Computed values

At the DFT-PBEsol level, Ce$_{2}$BiAlO$_{6}$ in P4/mmm shows an atomic volume of 13.5 Å^3/atom.

According to DFT-PBE, MnFePtNi9 in P4mm (-2% biaxial strain in the (110) plane) has an atomic volume of 11.3 Å^3/atom.

At the LDA+U level, CsLiMoSe$_{4}$ in F$\bar{4}$3m shows an atomic volume of 43.3 Å^3/atom.

At the PET-OMat-S (machine-learned potential) level, Fe4CoPt3 in I4/mmm (-1.2% biaxial strain in the (001) plane) shows an atomic volume of 13.2 Å^3/atom.

According to DFT (LDA), PbSe in Cmcm has an atomic volume of 26.6 Å^3/atom. Experimentally, PbSe (Fm-3m) has a volume of 28.71 Å³/atom (diffraction).

At the optB88-vdW level, WMoSe6 in P4/mmm shows an atomic volume of 30.5 Å^3/atom.

According to PBE+U, Mg4V6O13 in C2 has an atomic volume of 10.8 Å^3/atom.

According to PET-OMat-S+D3(BJ) (machine-learned potential), In2TeSe in R3m has an atomic volume of 32.1 Å^3/atom.

According to DFT-r2SCAN, NbOsO$_{4}$ in Cmmm has an atomic volume of 11.3 Å^3/atom.

According to SevenNet-0 (machine-learned potential), Zn2In3AlO8 in R-3m has an atomic volume of 12.4 Å^3/atom.

According to DFT-PBE, SnSi$_{6}$C$_{7}$ in R3m (+3% axial strain in the [11$\bar{2}$0] direction) has an atomic volume of 11.5 Å^3/atom.

At the GFN1-xTB (tight binding) level, W3MoSe8 in Imm2 (+1% biaxial strain in the (001) plane) shows an atomic volume of 19.4 Å^3/atom.

At the DFT (LDA) level, EuGe$_{2}$ in P6/mmm (+3% equibiaxial strain in (0001)) shows an atomic volume of 22.2 Å^3/atom.

According to DFT (LDA), Sn5Si7 in P3m1 (+0.8% biaxial strain in the (10-10) plane) has an atomic volume of 25.0 Å^3/atom.

According to PBE+D3(BJ), ZrTiS$_{2}$Se$_{2}$ in Pm has an atomic volume of 21.1 Å^3/atom.

At the DFT-PBEsol level, Rb$_{3}$TaNb$_{2}$O$_{9}$ in Cm shows an atomic volume of 13.3 Å^3/atom.

According to DFT (LDA), nevskite (BiSe) (-1.6% equibiaxial strain in (0001)) has an atomic volume of 27.8 Å^3/atom. When unstrained BiSe (Fm-3m) is measured, the volume is 26.87 Å³/atom (diffraction).

According to DFT-PBE, TiWO5 in Pmn21 has an atomic volume of 13.5 Å^3/atom.

At the MACE-MPA-0 (machine-learned potential) level, Ti$_{6}$AlSiC$_{4}$ in P$\bar{6}$m2 (+3% equibiaxial strain in (0001)) shows an atomic volume of 12.9 Å^3/atom.

According to PBE+U, BaV2Sb2O7 in R32 has an atomic volume of 19.7 Å^3/atom.

According to DFT-PBE, CoNiAl in Cm (+2% equibiaxial strain in (001)) has an atomic volume of 11.9 Å^3/atom.

According to DFT-PBEsol, In$_{3}$Ga$_{2}$As$_{5}$ in R3m has an atomic volume of 26.0 Å^3/atom.

At the PET-MAD-S 1.6 (machine-learned potential) level, sulvanite-type Cu$_{3}$TaS$_{4}$ in P$\bar{4}$3m shows an atomic volume of 20.8 Å^3/atom.

At the DFT-PBE level, GeSi$_{2}$N$_{4}$ in P2$_{1}$/m (-2% equibiaxial strain in (001)) shows an atomic volume of 11.0 Å^3/atom.

According to DFT (LDA), SnGe in F-43m (-3% biaxial strain in the (001) plane) has an atomic volume of 26.3 Å^3/atom.

At the PET-OMat-S (machine-learned potential) level, FeCoB2 in P21/m (-3% biaxial strain in the (100) plane) shows an atomic volume of 7.6 Å^3/atom.

At the PET-OMat-S (machine-learned potential) level, RuZrTiN3 in P3m1 shows an atomic volume of 10.5 Å^3/atom.

At the MACE-MPA-0 (machine-learned potential) level, La$_{2}$CoAlO$_{6}$ in P4/mmm (+1% equibiaxial strain in (100)) shows an atomic volume of 11.5 Å^3/atom.

According to PET-OMAD-S+D3(BJ) (machine-learned potential), orthorhombic NaTaO3 in Pnma has an atomic volume of 11.5 Å^3/atom. In experiments on it, the volume is 12.54 Å³/atom (diffraction).

According to SevenNet-l3i5 (machine-learned potential), W$_{3}$Pt in Pm$\bar{3}$m has an atomic volume of 16.0 Å^3/atom.

According to DFT-PBE, FeHg$_{2}$Ga in P4$_{2}$/mnm has an atomic volume of 20.1 Å^3/atom.

At the PET-MAD-S 1.6 (machine-learned potential) level, ZnSiN$_{2}$ in P3m1 shows an atomic volume of 10.4 Å^3/atom.